{"formula": "ordered Cd₀.₂₅Mg₀.₇₅Se", "sg": "I-42m", "xc": "DFT-HSE06", "calculated min. direct gap [eV]": 3.036}
{"formula": "B1 gallium mononitride", "case": "+0.75% isotropic strain within the (110) plane", "xc": "DFT-PBEsol", "calculated min. direct gap [eV]": 2.707, "expt.": "unstrained GaN (2H, P63mc): band gap 3.4 eV"}
{"formula": "KLiTlAs", "sg": "R3m", "xc": "mBEEF", "calculated min. direct gap [eV]": 1.024}
{"formula": "Ga₇P₂As₃Sb₂", "sg": "Cm", "xc": "DFT-r2SCAN", "calculated min. direct gap [eV]": 0.533}
{"formula": "Cd3ZnS3Te", "sg": "P3m1", "case": "+2% uniaxial strain along [11-20]", "xc": "DFT-r2SCAN", "remark": "doubtful: the gap is so narrow that the bands may be crossed or inverted", "calculated min. direct gap [eV]": 0.131}
{"formula": "caesium hexafluoroaluminate (Cs₃AlF₆)", "sg": "I4/m", "xc": "GW (G0W0@HSE06)", "calculated min. direct gap [eV]": 10.48}
{"formula": "SrCaMgPAs", "sg": "Cmc21", "case": "+3.6% biaxial strain in the (100) plane", "xc": "DD-PBE0", "calculated min. direct gap [eV]": 1.755}
{"formula": "Pb₃STe₂", "sg": "P3m1", "xc": "DFT-HSE06", "calculated min. direct gap [eV]": 1.192}
{"formula": "CZSiS (Cu₂ZnSiS₄)", "sg": "Pmn2₁", "case": "uniaxial strain ∥ [001]: +1.5%", "xc": "MGGAC", "calculated min. direct gap [eV]": 2.123, "expt.": "unstrained Cu2ZnSiS4 (wurtz-stannite, Pmn21): smallest direct gap 3.48 eV (single crystal, E parallel to c, extrapolated to 0 K, piezoreflectance)"}
{"formula": "magnesium aluminium oxide (MgAl₂O₄)", "sg": "R3m", "case": "uniaxial [11-20] strain of -3.6%, laterally clamped", "xc": "DFT (LDA)", "calculated min. direct gap [eV]": 4.761}
{"formula": "CaAs₄", "sg": "P2₁/c", "xc": "HSEsol", "calculated min. direct gap [eV]": 1.435, "m_h* (harmonic average over directions) [m_e]": 0.657}
{"formula": "half-Heusler TiNiGe", "xc": "DFT-HSE06", "calculated min. direct gap [eV]": 1.856, "m_h* (harmonic average over directions) [m_e]": 0.717}
{"formula": "In2Ga4TeS3Se2", "sg": "Cm", "case": "+3% shear strain between [010] and [001]", "xc": "r2SCAN+D3(BJ)", "calculated min. direct gap [eV]": 1.465}
{"formula": "AlBrF", "sg": "P-1", "xc": "GW (G0W0@PBEsol)", "calculated min. direct gap [eV]": 5.315}
{"formula": "Ti₃Ru₃C₄", "sg": "P3m1", "xc": "DFT (LDA)", "remark": "doubtful: the gap is so narrow that the bands may be crossed or inverted", "calculated min. direct gap [eV]": 0.139}
{"formula": "LiPO₂", "sg": "P2₁/m", "xc": "TM", "calculated min. direct gap [eV]": 3.683}
{"formula": "PbHfS₃", "sg": "Pm-3m", "xc": "GLLB-SC", "calculated min. direct gap [eV]": 2.237}
{"formula": "disilver telluride (Ag₂Te)", "sg": "Cmcm", "xc": "B1WC", "calculated min. direct gap [eV]": 1.178}
{"formula": "Pb3SrTa2Se9", "sg": "P-3m1", "xc": "DFT-HSE06", "calculated min. direct gap [eV]": 0.821}
{"formula": "Ba2ZrSnO6", "sg": "P4/mmm", "xc": "SCAN", "calculated min. direct gap [eV]": 3.269, "expt.": "BaZr0.5Sn0.5O3 (alloy, Pm-3m): band gap 4.2 eV (UV-vis diffuse reflectance at room temperature)"}
{"formula": "MgZn6Te7", "sg": "R3m", "case": "+2.25% biaxial strain in the (11-20) plane", "xc": "Hartree-Fock", "remark": "doubtful: the k-mesh, or the interpolation on it, may be too coarse", "calculated min. direct gap [eV]": 8.112}
{"formula": "AgCuInGaSe4", "sg": "I-4", "case": "+3% biaxial strain in the (100) plane", "xc": "r2SCAN0", "calculated min. direct gap [eV]": 1.815}
{"formula": "ordered YSc₀.₅Ga₀.₅N₂", "sg": "Cmmm", "xc": "DFT-HSE06", "calculated min. direct gap [eV]": 1.679}
{"formula": "LaBiIn₂O₆", "sg": "Pmn2₁", "case": "+1% isotropic strain within the (010) plane", "xc": "mTASK", "calculated min. direct gap [eV]": 4.168}
{"formula": "In₂GaBNP₃", "sg": "P1", "case": "-2% isotropic strain within the (010) plane", "xc": "MGGAC", "calculated min. direct gap [eV]": 0.592}
{"formula": "ordered Bi₂Se₁.₅Te₁.₅", "sg": "R3m", "xc": "r2SCAN+D3(BJ)", "calculated min. direct gap [eV]": 0.457}
{"formula": "TeO2", "sg": "Ima2", "xc": "M11-L", "calculated min. direct gap [eV]": 3.488, "expt.": "TeO2 (alpha-TeO2 (paratellurite), P41212): smallest direct gap 3.79 eV (powder, diffuse reflectance spectroscopy)"}
{"formula": "B₂PAs", "sg": "I-42d", "case": "uniaxial strain ∥ [001]: -0.8%", "xc": "DD-RSH-CAM", "calculated min. direct gap [eV]": 1.873}
{"formula": "TlHCl₂", "sg": "P2₁/m", "xc": "BEEF-vdW", "remark": "doubtful: it relaxed to a cell whose proportions differ from the given one's by over 8%", "calculated min. direct gap [eV]": 3.716}
{"formula": "Ba₃SSe₂", "sg": "P-3m1", "case": "(11-20) in-plane biaxial strain of +2%, no out-of-plane cell relaxation", "xc": "GW (G0W0@r2SCAN)", "calculated min. direct gap [eV]": 3.708}
{"formula": "K₂LiGaF₆", "sg": "Fm-3m", "case": "at 10 gigapascals", "xc": "revPBE0", "calculated min. direct gap [eV]": 10.55}
{"formula": "ordered AuIn₀.₅Al₀.₅S₀.₅Se₁.₅", "sg": "P1", "xc": "DFT-HSE06", "calculated min. direct gap [eV]": 2.735, "50th-percentile optical transition energy [eV]": 5.982}